* InAlN2 (P3m1): GW (G0W0@PBE) calculated minimum direct band gap 1.518 eV [experiment: Al0.5In0.5N (alloy, wurtzite, P63mc): optical gap 2.56 eV (film, sputtered on sapphire, degenerate n-type 10^20-10^21 cm-3, Burstein-Moss shifted)]
* InBN2 (I-42d): HSE06@PBE calculated minimum direct band gap 2.872 eV
* ScIn2AlO6 (P-6m2): GW (G0W0@PBE) calculated minimum direct band gap 3.703 eV
* CaPbTi2O6 (Pmm2): DFT-HSE06 calculated minimum direct band gap 4.096 eV
* ilmenite NaNbO3: HSE06@PBE calculated minimum direct band gap 6.054 eV [experiment: NaNbO3 (Pbcm): smallest direct gap 4.45 eV (295 K, spectroscopic ellipsometry)]
* HgZnSeTe (R3m): DFT-HSE06 calculated minimum direct band gap 0.281 eV
* Cs3Bi (Fm-3m): mBJ calculated minimum direct band gap 1.461 eV
* Ga4TeSe3 (P2/m), +1.5% (001) biaxial strain: PBE+D3 calculated minimum direct band gap 0.412 eV
* AlSb, +1.2% (111) biaxial strain: HSE06@PBE calculated minimum direct band gap 1.937 eV [experiment: unstrained AlSb (F-43m): smallest direct gap 2.32 eV]
* InB2N2P (Cm): PW91 calculated minimum direct band gap 0.995 eV
* magnesite (MgCO3): GW (G0W0@PBEsol) calculated minimum direct band gap 8.742 eV
* Si3Ge3N8 (C2): HSE06@PBE calculated minimum direct band gap 4.598 eV